Crystal; Symmetry; Case; experimental value; Method; Remark; Total magnetic moment per atom [μB/atom]
hexagonal RhCu; P-6m2; -; -; PBE; -; 0.19
cubic YMn4Cu3O12; Im-3; -; saturation moment per atom = 0.47 μB; r2SCAN; -; 0.80
Mn3AlC; Pm-3m; spins alternating (111) planes; Mn3AlC (Pm-3m): net moment = 0.72 μB/atom (extrapolated to 0 K, from the saturation magnetisation, on an induction-melted alloy); PBE; -; 0.00
monoclinic Ti2MoFe; P2/m; -; -; r2SCAN; doubtful; 0.12